WC predicts that silicon dioxide (SiO₂) (#40) (+2% biaxial strain parallel to (100)) has a mean electron effective mass of 0.56 m_e. Experiment gives SiO2 (amorphous) an electron mass of 0.5 m_e (film, tunnelling effective mass, thermally grown thin oxide, Fowler-Nordheim tunnelling).
GGA-PBE predicts that β-trilithium phosphate (#31) (under biaxial strain of +1.5% in the (100) plane, other dimensions fixed) (remark: without LO-TO splitting) has a highest zone-center phonon frequency of 994 cm-1. In the lab, unstrained Li3PO4 (Pmn21) shows a highest zone-centre phonon of 1093 cm⁻¹ (powder, infrared absorption).
GGA-PBEsol predicts that δ′-niobium mononitride (#194) (initial symmetry P63/mmc, configuration 2) has a volume of 10.4 Å³/atom. In experiments on NbN (P63/mmc), the volume is 10.55 Å³/atom (diffraction).
RPBE gives L10 NiPt (#123) ((001)-layered antiferromagnetic order) (remark: doubtful: the cell isn't fully relaxed) a density of states within about 0.4 eV of the Fermi level of 1.792 states/eV per atom, a largest spin moment on one atom of 0.502 μB and an energy relative to the ferromagnetic start of 60.31 meV per Ni atom. In the lab, Ni0.5Pt0.5 (alloy, Fm-3m) shows an ordered moment of 0.28 μB (for Ni, magnetic diffuse neutron scattering).
GGA-PBEsol predicts that an atomically thin sheet of SnSeTe has a lowest optical phonon at the zone centre (negative if imaginary) of 29.34 cm⁻¹.
PBE0@PBE predicts that a sheet of InGaSe2 (+1.5% biaxial strain in its plane) has a theoretical band gap of 2.59 eV.
MACE-MPA-0 (machine-learned potential) gives TiFe₃N (#221) a formation energy of -0.28 eV/atom.
PET-OMat-S (machine-learned potential) predicts that In3GaAs2Sb2 (R3m) (+1% uniaxial strain along [11-20], other dimensions held) has an energy relative to the unstrained cell of 0.672 meV/atom and a uniaxial stress, positive in tension of 0.706 GPa.
optB86b-vdW predicts that TiTaNb₂N₄ (#123) (under an applied pressure of 3 GPa) has a volume of 10.5 Å³/atom.
GGA-PBE gives CdZnO₂ (#26) (ε = +1.5% along [100], all other strain components zero) an energy relative to the unstrained cell of 1.289 meV/atom and a uniaxial stress, positive in tension of 2.115 GPa.
GGA-PBE gives scandium orthotantalate (ScTaO₄) (#119) a volume of 13.3 Å³/atom.
DFT-LDA predicts that SnGeSSe (#160) has a lowest optical phonon at the zone centre (negative if imaginary) of 70.46 cm⁻¹.
GGA-PBEsol predicts that PbCdGeS₄ (#82) has a mean electron effective mass of 1.14 m_e.
PET-OMat-S (machine-learned potential) gives YCd (Pm-3m) a volume of 26.4 Å³/atom. In the lab, it shows a volume of 25.72 Å³/atom (diffraction).
GGA-PBEsol gives Fe₅Co₂Pt₂Ni (#123) a lattice constant a of 2.664 Å, a lattice constant c of 16.81 Å, a density of 11.78 g/cm³, a mean distance to the nearest neighbour of 2.483 Å, a shortest distance from Ni to its first shell of neighbours of 2.486 Å and a longest distance from Ni to its first shell of neighbours of 2.664 Å.
GGA-PBEsol predicts that SmNiFeSn₂ (#119) has a density of states within about 0.2 eV of the Fermi level of 2.593 states/eV per atom, a spin polarisation near the Fermi level of 60.89 % and a largest spin moment on one atom of 5.436 μB.
LAK predicts that CsPt₂S₃ (#166) has a mean electron effective mass of 0.53 m_e.
GGA-PBE gives Au₃In₂ (#164) a volume of 22.0 Å³/atom.
AM05+U predicts that manganese(II) selenide (MnSe) (#166) (under biaxial strain of +1.5% in the (0001) plane, other dimensions fixed) has a net magnetic moment of 0.00 μB/atom.
r²SCAN predicts that Al2AsN (P4/mmm) (-4.5% uniaxial strain along [100], other dimensions held) has a density of states within about 0.2 eV of the Fermi level of 0.102 states/eV per atom, an energy relative to the unstrained cell of 25.38 meV/atom and a uniaxial stress, positive in tension of -14.47 GPa.
GGA-PBE predicts that Al₂PAs (#115) (-2.4% biaxial strain parallel to (001)) has a theoretical band gap of 1.05 eV.
rev-vdW-DF2 gives SnGe3Se3Te (Pm) a volume of 25.7 Å³/atom.
PET-MAD-S 1.6 (machine-learned potential) gives Y₃CdAlS₇ (#173) a lowest optical phonon at the zone centre (negative if imaginary) of 56.48 cm⁻¹.
SevenNet-0 (machine-learned potential) gives TaAl₁₂ (#204) a lowest optical phonon at the zone centre (negative if imaginary) of 112.3 cm⁻¹.
r2SCAN+SOC gives a sheet of PbSeO3 (+3% biaxial strain in its plane) an ionization energy of 6.28 eV.
PET-OMat-S (machine-learned potential) gives Pt₆GeSi₂ (#189) a volume of 15.3 Å³/atom.
GGA-PBE predicts that CdZn₃S₃Se (#8) (-0.8% biaxial strain parallel to (001)) has a lattice constant a of 14.66 Å, a lattice constant b of 3.939 Å, a lattice constant c of 6.933 Å, a density of 4.517 g/cm³, a mean distance to the nearest neighbour of 2.387 Å and a shortest distance from Se to its first shell of neighbours of 2.472 Å.
GGA-PBE predicts that CaLaAlO₄ (#107) has a formation energy of -3.14 eV/atom.
PET-OMat-S (machine-learned potential) gives Ti₃Zn (#25) (+0.75% biaxial strain parallel to (001)) an energy relative to the unstrained cell of 0.846 meV/atom and a mean in-plane stress, positive in tension of 1.091 GPa.
PBE+U gives AgFeF₄ (#14) a lattice constant a of 6.189 Å, a lattice constant b of 5.131 Å, a lattice constant c of 5.651 Å and a β of the conventional cell of 104.4 °.
PET-OMAD-S (machine-learned potential) predicts that AlGa3SbP3 (R3m) has a shear modulus (Hill average) of 39.57 GPa, a Young's modulus (Hill average) of 99.93 GPa, an elastic constant C11 of 130.9 GPa, an elastic constant C12 of 45.06 GPa, an elastic constant C13 of 35.34 GPa and an elastic constant C33 of 138.9 GPa.
SevenNet-0 (machine-learned potential) gives Sb4TeSe (P-3m1) a formation energy of -0.11 eV/atom.